DFT results

As measured, FeNaCs2Cl6 (Fm-3m) has an optical gap of 2.48 eV (at 90 K, by optical absorption, on a single crystal). HSE06 gives the point defect V_Cl⁰ in double perovskite FeNaCs2Cl6 (calculated in a cell of 30 atoms) (remark: doubtful: the run may have ended in a false, metastable or unconverged electronic or spin state) a calculated width of the largest electronic gap close to E_F of 1.086 eV and a calculated highest occupied to lowest unoccupied eigenvalue gap of 0.000 eV.